{"compound": "CdKP", "space_group": "P6̄m2, #187", "method": "r²SCAN", "rigidity modulus [GPa]": 20, "elastic modulus (E) [GPa]": 50}
{"compound": "InAu₈Y", "space_group": "P4/m, #83", "method": "GGA-PBE", "rigidity modulus [GPa]": 18.4, "elastic modulus (E) [GPa]": 52}
{"compound": "Ta₄EuC₃N₂", "space_group": "R3̄m, #166", "method": "r²SCAN", "rigidity modulus [GPa]": 183, "elastic modulus (E) [GPa]": 451}
{"compound": "NiCo₂Si₆", "space_group": "P3̄m1, #164", "method": "GGA-PBE", "rigidity modulus [GPa]": 71, "elastic modulus (E) [GPa]": 187}
{"compound": "Ca2BiVO6", "space_group": "Cmc21", "method": "r²SCAN", "rigidity modulus [GPa]": 32, "elastic modulus (E) [GPa]": 82}
{"compound": "L12 ScAl3", "space_group": "Pm-3m", "method": "r²SCAN", "rigidity modulus [GPa]": 80, "elastic modulus (E) [GPa]": 186, "experiment": "shear modulus 68 GPa, Young's modulus 166 GPa (L1_2, 298 K)"}
{"compound": "Zr2Fe3Si4", "space_group": "Cmce", "method": "r²SCAN", "rigidity modulus [GPa]": 79.1, "elastic modulus (E) [GPa]": 202}
{"compound": "ReMoB", "space_group": "Ima2, #46", "method": "r²SCAN", "rigidity modulus [GPa]": 178, "elastic modulus (E) [GPa]": 457}
{"compound": "CaC₃Cl₂", "space_group": "P3̄m1, #164", "method": "r²SCAN+rVV10", "rigidity modulus [GPa]": 30, "elastic modulus (E) [GPa]": 76}
{"compound": "half-Heusler LiCdAs", "space_group": "F-43m", "method": "r²SCAN", "rigidity modulus [GPa]": 34, "elastic modulus (E) [GPa]": 84}
{"compound": "half-Heusler CdLiP", "method": "r²SCAN+rVV10", "rigidity modulus [GPa]": 41, "elastic modulus (E) [GPa]": 100}
{"compound": "V₂CaO₆", "space_group": "C2/m, #12", "method": "r²SCAN+rVV10", "rigidity modulus [GPa]": 28, "elastic modulus (E) [GPa]": 67}
{"compound": "CaAu2Ga", "space_group": "Cmcm", "method": "r²SCAN", "rigidity modulus [GPa]": 29, "elastic modulus (E) [GPa]": 78}
{"compound": "GaZnAsTe", "space_group": "R3m, #160", "method": "r²SCAN+rVV10", "rigidity modulus [GPa]": 34, "elastic modulus (E) [GPa]": 87}
{"compound": "Co₂CaO₄", "space_group": "Fd3̄m, #227", "method": "r²SCAN+U", "rigidity modulus [GPa]": 39, "elastic modulus (E) [GPa]": 109}
{"compound": "Ir₃ZrB", "space_group": "Pm3̄m, #221", "method": "GGA-PBE", "rigidity modulus [GPa]": 100, "elastic modulus (E) [GPa]": 265}
{"compound": "Sn₃RbAs₃", "space_group": "Cmc2₁, #36", "method": "r²SCAN", "rigidity modulus [GPa]": 12, "elastic modulus (E) [GPa]": 30}
{"compound": "Ba2CaMoO6", "space_group": "Fm-3m", "method": "r²SCAN", "rigidity modulus [GPa]": 68, "elastic modulus (E) [GPa]": 173}
{"compound": "Ta₂MgS₄", "space_group": "C2/m, #12", "method": "r²SCAN", "rigidity modulus [GPa]": 54, "elastic modulus (E) [GPa]": 135}
{"compound": "TlSbTe₂", "space_group": "C2/m, #12", "method": "r²SCAN+rVV10", "rigidity modulus [GPa]": 14.2, "elastic modulus (E) [GPa]": 36.5}
{"compound": "PtLi₂P", "space_group": "P6₃/mmc, #194", "method": "r²SCAN", "rigidity modulus [GPa]": 39.6, "elastic modulus (E) [GPa]": 101}
{"compound": "In₂BeO₄", "space_group": "Fd3̄m, #227", "method": "GGA-PBE", "rigidity modulus [GPa]": 76, "elastic modulus (E) [GPa]": 194}
{"compound": "MoGeSi", "space_group": "I4mm, #107", "method": "r²SCAN", "rigidity modulus [GPa]": 173, "elastic modulus (E) [GPa]": 401}
{"compound": "SrCaFe4As4", "space_group": "Cmmm", "method": "r²SCAN", "rigidity modulus [GPa]": 28, "elastic modulus (E) [GPa]": 74}